alpha-PbF2 (Pnma), +3.6% (001) biaxial strain, out-of-plane dimension fixed | PBE0@PBE | calculated min. direct gap 6.587 eV [measured: unstrained PbF2 (Fm-3m): band gap = 5.84 eV (298 K, reflectance)]
Ni3O2F4 (Pmn2_1) | PBE (remark: not the ground state) | D(E) averaged from about 0.4 eV below to about 0.4 eV above EF 0.502 states/eV per atom | spin polarisation near the Fermi level -2.46 % | maximum local spin moment 1.191 μB
NiV2O6, sheet, biaxial strain ε∥ = +1% | PBEsol+U (remark: doubtful) | reciprocal of the direction-averaged inverse hole effective mass 2.314 mₑ
zincblende GaAs, +1.6% [110] uniaxial strain | LDA | lowest zone-center optical phonon frequency (negative if imaginary) 266.7 1/cm